First-principles data

Calculations on MgCu$_{3}$O$_{4}$ (space group P$\bar{4}$3m) with LDA (remark: doubtful) yield a volume of 11.0 Å³/atom.
Calculations on h-boron nitride (biaxially strained by -2.25% in the (0001) plane, cell otherwise fixed) with non-SCC DFTB+LJ (tight binding) (remark: doubtful) yield a hole mass (harmonic mean over directions) of 0.868 m_e.
Calculations on tetragonal tungsten disilicide (space group I4/mmm) (-2.25% strain along the [100] axis, no transverse cell relaxation) with PBE yield a mean distance to the nearest neighbour of 2.608 Å, a shortest distance from Si to its first shell of neighbours of 2.608 Å and a longest distance from Si to its first shell of neighbours of 2.629 Å.
With MACE-MPA-0 (machine-learned potential), we obtain for L12 Fe$_{3}$Ga ((001) biaxial strain, ε = -1.5%) a volume of 12.2 Å³/atom. Measurements on unstrained Fe3Ga (Pm-3m) find a volume of 12.45 Å³/atom (diffraction).
With LDA, we obtain for an isolated sheet of GeSb$_{2}$Se$_{4}$ (remark: doubtful) an ionization energy of 5.62 eV.
With PET-MAD-S 1.6+D3(BJ) (machine-learned potential), we obtain for Hf$_{3}$TiS$_{4}$Se$_{4}$ (space group P3m1) an elastic constant C44 of 8.24 GPa.
Calculations on NiPtGeSi (space group Pm) with MACE-MPA-0 (machine-learned potential) yield a volume of 14.5 Å³/atom.
With SCAN, we obtain for LaBiFe2O6 (space group R32) (remark: doubtful: it includes the strain energy of another functional's geometry) an energy of formation of -2.06 eV/atom.